Within DFT-HSE06, HgTeO3 [P-1] is found to have a calculated band gap of 3.6 eV. Within DFT-HSE06, monoclinic Cu1 O3 Ta1 [C2/m] is found to have a calculated band gap of 2.9 eV. In the lab, Cu1 O3 Ta1 (R-3c) shows a band gap of 2.23 eV (powder, diffuse reflectance). Within DFT-HSE06, monoclinic Ca2 Cu2 Sn1 [C2/c] is found to have a calculated band gap of 0.0 eV. C6H3N2SBr [P-1] was studied in DFT-HSE06, where its calculated band gap equals 3.2 eV.